Calculated properties

Task: estimate the DFT-r2SCAN result for Sn substituting for Sc in thortveitite-type Sc2Ge2O7 [C2/m] (1 in 6).
Answer: calculated widest gap near the Fermi level 2.389 eV and calculated gap between filled and empty levels 0.318 eV

Task: estimate the r2SCAN0 result for a $\mathrm{Pb_{Ga}}$ center in monoclinic BaGaTaO$_5$ [C2/c] (1/4 substitution) (remark: doubtful).
Answer: calculated widest gap near the Fermi level 2.037 eV

Q: What does DD-RSH-CAM give for orthorhombic FrRb$_4$H$_5$ [Immm]?
A: The calculated widest gap near the Fermi level is 5.345 eV and the calculated gap between filled and empty levels is 5.345 eV.

Experimentally, undoped AgAlO2 (3-layer polytype, R-3m) has a band gap of 3.2 eV (powder, diffuse reflectance).
Q: What does DSH give for Ga substituting for Ag in delafossite AgAlO2 [R-3m] (1 in 7)?
A: The calculated widest gap near the Fermi level is 2.330 eV and the calculated gap between filled and empty levels is 2.330 eV.

Task: estimate the HSE12s result for a sheet of BiSbSeTe2.
Answer: calculated widest gap near the Fermi level 1.119 eV and calculated gap between filled and empty levels 1.119 eV

Q: What does r2SCAN+D3(BJ) give for a $\mathrm{Ge_{B}}$ center in tetragonal H$_4$CuBO$_4$Cl [P4/n] (1/4 substitution)?
A: The calculated widest gap near the Fermi level is 2.067 eV and the calculated gap between filled and empty levels is 0.000 eV.

Task: estimate the DFT-HSE06 result for a neutral Sb-on-As antisite in GaAl3AsSb3 [P3m1] (32-atom cell).
Answer: calculated widest gap near the Fermi level 0.438 eV and calculated gap between filled and empty levels 0.438 eV

Q: What does LDA+U give for a $\mathrm{Ti_{Ge}}^{0}$ center (5-fold site) in monoclinic ZrTiGe$_2$O$_8$ [Cm] (36-atom host supercell)?
A: The calculated widest gap near the Fermi level is 3.028 eV and the calculated gap between filled and empty levels is 3.028 eV.

Task: estimate the MN12-SX result for a $\mathrm{Rh_{Sb}}^{0}$ center in tetragonal Nb$_2$Rh$_2$InSb [I$\bar{4}$2d] (24-atom host supercell).
Answer: calculated widest gap near the Fermi level 0.336 eV and calculated gap between filled and empty levels 0.336 eV

Experiment gives BiNbO4 (P-1) an optical gap of 3.36 eV (at an unstated temperature, by diffuse reflectance, on a polycrystal).
Q: What does DFT-HSE06 give for triclinic bismuth niobate?
A: The calculated widest gap near the Fermi level is 3.959 eV and the calculated gap between filled and empty levels is 3.959 eV.

Task: estimate the DD-RSH-CAM result for triclinic H$_8$CdCuO$_4$Cl$_4$ [P$\bar{1}$] (remark: doubtful).
Answer: calculated widest gap near the Fermi level 6.481 eV

Q: What does evGW0@r2SCAN give for wolframite-type scandium tantalate?
A: The calculated widest gap near the Fermi level is 6.274 eV and the calculated gap between filled and empty levels is 6.274 eV.

Experimentally, undoped InGaZnO4 (R-3m) has a band gap of 3.5 eV (single crystal).
Q: What does DFT-HSE06 give for a $\mathrm{Ir_{In}}$ center in rhombohedral IGZO [R3m] (1/7 substitution) (remark: doubtful)?
A: The calculated widest gap near the Fermi level is 1.679 eV.

Task: estimate the DFT-HSE06 result for a neutral S vacancy (next to 1 Hf, 1 Sn and 1 Zr) in HfZrSn2S8 [C2/m] (24-atom cell).
Answer: calculated widest gap near the Fermi level 0.318 eV and calculated gap between filled and empty levels 0.318 eV

Q: What does SCAN give for a $\mathrm{As_{Sn}}$ center in tetragonal SnSi$_7$ [I$\bar{4}$2m] (1/4 substitution)?
A: The calculated widest gap near the Fermi level is 0.383 eV and the calculated gap between filled and empty levels is 0.000 eV.

Q: What does PBE0-1/3 give for C substituting for O (3-fold site) in GdTaO4 [P2/c] (6.25% C) (remark: doubtful)?
A: The calculated widest gap near the Fermi level is 3.961 eV.